Computed values

* Cu₂Bi₂O₂SSe (P4mm), uniaxial strain ε = -2.4% along [001]: r²SCAN+D3(BJ) (remark: without LO-TO splitting) highest optical phonon frequency at Γ 432 cm-1
* BaZn₂MgSi₂O₈ (P-3): BLYP (remark: without LO-TO splitting) highest optical phonon frequency at Γ 907 cm-1
* TaMoSe₂Te₂ (P3m1), ε_biax = +0.8% in the (0001) plane: r²SCAN+rVV10 (remark: without LO-TO splitting) highest optical phonon frequency at Γ 311 cm-1
* Cu3Au-type VIr₃, 6 GPa: PBEsol (remark: without LO-TO splitting) highest optical phonon frequency at Γ 193 cm-1
* NiCu2Sn4 (C2/m), -1% uniaxial strain along [001]: PET-OMat-S (machine-learned potential) (remark: without LO-TO splitting) highest optical phonon frequency at Γ 224 cm-1
* BAl3Sb4 (P-4m2): PBEsol (remark: without LO-TO splitting) highest optical phonon frequency at Γ 494 cm-1
* NbTe4 (P4/mcc): PBEsol (remark: without LO-TO splitting) highest optical phonon frequency at Γ 225 cm-1
* cubic gallium antimonide, ε_biax = -1% in the (001) plane: r²SCAN (remark: without LO-TO splitting) highest optical phonon frequency at Γ 227 cm-1; vs measured: unstrained GaSb (zinc blende, F-43m): highest zone-centre phonon 225.6 cm⁻¹ (Raman scattering)
* MoZn₂Al (P4/mmm): PET-OMAD-S (machine-learned potential) (remark: without LO-TO splitting) highest optical phonon frequency at Γ 337 cm-1
* Lu2AsO2 (I4/mmm): PBEsol (remark: without LO-TO splitting) highest optical phonon frequency at Γ 600 cm-1
* MgHfPd₂ (Fm-3m), ε_biax = +3% in the (111) plane: HSE06 (remark: without LO-TO splitting) highest optical phonon frequency at Γ 277 cm-1
* Au2SbAsS4 (P1), -3% biaxial strain in the (010) plane, other dimensions held: PBEsol (remark: without LO-TO splitting) highest optical phonon frequency at Γ 415 cm-1